First-principles data

In experiments on Si (Fd-3m), the volume is 20.02 Å³/atom (diffraction). When diamond cubic silicon is calculated with PBEsol, the mean atomic volume is 20.0 A^3/atom.
When an As-for-Se substitution (As_Se) in NaLaOSe (space group R3m, rhombohedral) (on 1 of 13 sublattice sites) is calculated with MACE-MPA-0 (machine-learned potential), the substitution energy E_sub is 2.35 eV.
We ran optB88-vdW on a free-standing 2D crystal of NbSnS₄ (space group C2/m, monoclinic) (layer count 2) and found that its vacuum work function is 6.12 eV.
When a free-standing 2D crystal of Sb₂SSeTe (space group R3m, rhombohedral) (layer count 2) is calculated with PBE+D3(BJ) (remark: doubtful), the EA is 4.03 eV.